ScAlPAs in Pmn21 was studied in PBEsol, where its lowest Γ-point phonon frequency excluding acoustic modes (imaginary reported as negative) equals 33.57 cm^-1.

Within PBEsol, Sn₃Ag₅Au₄ in P3m1, trigonal (ε_biax = +2.4% in the (0001) plane, all other strains zero) is found to have a N(E) within ~0.4 eV of EF of 0.238 states/eV per atom and a mean in-plane stress (negative in compression) of 4.898 GPa.

Within Stillinger-Weber (force field), Cd₄SeSTe₂ in Pm, monoclinic (remark: without LO-TO splitting) is found to have a highest Γ-point phonon frequency of 339 cm^-1.

YNbCS in R3m was studied in PET-OMat-S (machine-learned potential), where its formation energy equals -0.99 eV per atom.

wurtzite mercury telluride in P6₃mc, hexagonal (-1.2% biaxial strain parallel to (112̄0)) was studied in PBE, where its strain energy equals 1.745 meV/atom and its mean in-plane stress (negative in compression) equals -0.639 GPa.

Within PBE, nickel monosilicide in Pmmn, orthorhombic (+0.75% biaxial strain parallel to (001)) (remark: without LO-TO splitting) is found to have a highest Γ-point phonon frequency of 402 cm^-1. When NiSi (Pnma) is measured, the highest zone-centre phonon is 398 cm⁻¹ (film, Raman scattering at room temperature).

Within r²SCAN+D3(BJ), Pt₃TiSe₈ in C2/m, monoclinic is found to have a formation energy of -0.61 eV per atom.

SnSi₄Ge₅ in I4̄m2, tetragonal (-2.4% biaxial strain parallel to (001)) was studied in PBE (remark: without LO-TO splitting), where its highest Γ-point phonon frequency equals 399 cm^-1.

SnAuAg in I4/mmm, tetragonal (+3% [110] uniaxial strain) was studied in PBEsol (remark: doubtful), where its strain energy equals 5.744 meV/atom.

Ga₂In₂As₃Sb in R3m, rhombohedral (+1.5% [0001] uniaxial strain) was studied in WC, where its mean atomic volume equals 27.7 Å3/atom.

Within LDA, GePbCSn in P3m1, trigonal (remark: doubtful: it includes the strain energy of another functional's geometry) is found to have a formation energy of 0.78 eV per atom.

CoLi₂Na₃F₈ in R3̄m, rhombohedral was studied in PBE+U, where its maximum spin magnetic moment on a single atom equals 3.250 Bohr magnetons.

ZnSiPSb in R3m, rhombohedral was studied in PBE, where its mass per unit volume equals 4.300 g/cm³, its mean nearest-neighbour (NN) spacing equals 2.435 Å, its length of lattice vector a equals 4.035 Å, its cell parameter along the c axis equals 20.22 Å and its ⟨dNN⟩ (Sb site, 4-fold coordination) equals 2.562 Å.

Re₃B in Cmcm, orthorhombic (8 GPa) was studied in WC, where its N(E) within ~0.2 eV of EF equals 0.548 states/eV per atom.

Within MACE-MPA-0 (machine-learned potential), V₃MnLi₂O₈ in P6₃mc, hexagonal (+3% shear deformation between [11̄00] and [0001]) is found to have a strain energy of 0.736 meV/atom and a shear stress component of 0.728 GPa.

Within PBEsol, Bi₃Sr₂K₅ in I4/mmm, tetragonal (remark: without LO-TO splitting) is found to have a highest Γ-point phonon frequency of 126 cm^-1.